Formula; Space group; Case; Functional; Remark; Result; lab value
CdZn4S5; R3m, rhombohedral; -; Stillinger-Weber (force field); without LO-TO splitting; highest zone-center phonon 463 cm⁻¹; -
SnGeP2; R3m; -; optB86b-vdW; -; electron effective mass 0.33 electron masses; -
TaZr5C4Si2; P-3m1, trigonal; -; LAK; -; density of states within about 0.4 eV of the Fermi level 0.269 states/eV per atom; -
MgAgZn2; Fm-3m, cubic; -; PBE; -; "density of states within about 0.2 eV of the Fermi level 0.241 states/eV per atom; mean Fermi velocity 12.69 10⁵ m/s"; -
Mg2Cd2HgS5; R3m, rhombohedral; -; PET-MAD-S 1.6+D3(BJ) (machine-learned potential); -; volume 24 Å³ per atom; -
Sb2SeTe2; -; free-standing 2D crystal, uniaxial strain of +2% parallel to the shortest primitive vector; r2SCAN; -; ionization energy 5.2 eV; -
InGa5N6; Cm, monoclinic; -; LDA; -; volume 12 Å³ per atom; -
Ga3AlN2P2; Cmm2; -; PBEsol; -; formation energy -0.4 eV per atom; -
Mg4ZnO5; R-3m; -3% biaxial strain in the (10-10) plane; vdW-DF-cx; -; theoretical smallest direct gap 3.579 eV; -
HfTi4N5; R-3m, rhombohedral; +1.5% axial strain in the [11-20] direction; PBE; -; volume 10 Å³ per atom; -
VFe; Cmmm, orthorhombic; at the lattice parameters of MoFe; PBEsol; -; magnetic moment 0.0 μB per atom; unstrained VFe (Pm-3m): net moment = 0.41 μB/atom (roughly)
In3Au5O4; C2/m, monoclinic; -; LDA; -; density of states within about 0.4 eV of the Fermi level 0.179 states/eV per atom; -